First-principles data

1. MgZnGaAl<sub>2</sub> [I4mm], In substituting for Al, 1 of 10 replaced: LDA mean density of states in a window of roughly ±0.4 eV centred on E<sub>F</sub> 0.237 states/eV per atom
2. BaPtBiO<sub>6</sub> [P312], neutral H at an interstitial site, 27-atom simulation cell: OFR2 mean density of states in a window of roughly ±0.4 eV centred on E<sub>F</sub> 0.559 states/eV per atom
3. Sr<sub>2</sub>Pd<sub>6</sub>BSi [C2/m], neutral O at an interstitial site, 30-atom supercell, referenced to the pure elements: BEEF-vdW (remark: doubtful: it includes the strain energy of another functional's geometry) formation enthalpy -1.95 eV
4. ScGeSb<sub>3</sub>Te<sub>7</sub> [P3m1], neutral Ge on the Te site (site 2 of 7), 36-atom simulation cell: r2SCAN+rVV10 mean outward relaxation of the nearest neighbours around the defect -0.253 angstrom, maximum change in position of a host atom 0.261 angstrom
5. Co2PtNi8 [C2/m]: SevenNet-l3i5 (machine-learned potential) (remark: without LO-TO splitting) highest optical phonon frequency at Γ 279 cm-1
6. HfTi<sub>3</sub>P<sub>2</sub> [I4mm]: SevenNet-0 (machine-learned potential) wavenumber of the lowest-lying optical phonon at the Brillouin zone centre (negative if imaginary) 113.0 cm-1
7. Ga<sub>2</sub>AsBi (110) [I-42d], 14.9 Å thin film: EV93 calculated E<sub>gap</sub> 0.47 eV
8. Zr<sub>2</sub>PtPdAl<sub>2</sub> [P-6m2], neutral missing Pt atom, 36-atom simulation cell: r²SCAN mean outward relaxation of the nearest neighbours around the defect -0.003 angstrom, maximum change in position of a host atom 0.296 angstrom
9. Zr<sub>2</sub>Sn [Pnma], neutral interstitial Zr, 24-atom supercell, Zr-rich conditions: GGA-PBEsol formation enthalpy 4.61 eV
10. Cs<sub>3</sub>GaAs<sub>2</sub> [C2/c]: r²SCAN calculated E<sub>gap</sub> 1.51 eV
11. U2PtC2 [I4/mmm]: r²SCAN mean density of states in a window of roughly ±0.4 eV centred on E<sub>F</sub> 1.005 states/eV per atom, spin polarisation of the electronic states near the Fermi level 58.68 %, maximum atom-resolved spin moment 1.509 μB
12. YAuAgIn [Imm2]: SevenNet-l3i5 (machine-learned potential) bulk elastic modulus 88 GPa
13. In<sub>2</sub>PSb [P-3m1]: v2-sregTM mean density of states in a window of roughly ±0.4 eV centred on E<sub>F</sub> 0.423 states/eV per atom
14. AgInTiS<sub>3</sub> (010) [Cmcm], 15.1 Å thin film: mBEEF conduction band minimum below the vacuum level 4.41 eV
15. RuRh5Pd2 [I4/mmm], neutral Rh vacancy (next to 8 Rh and 4 Ru), 32-atom cell: r²SCAN mean density of states in a window of roughly ±0.4 eV centred on E<sub>F</sub> 1.349 states/eV per atom
16. ZnTe (110) [F-43m], 4.3 Å thin film: LAK calculated E<sub>g</sub> (direct) 2.791 eV; vs observed: bulk ZnTe (F-43m): band gap = 2.26 eV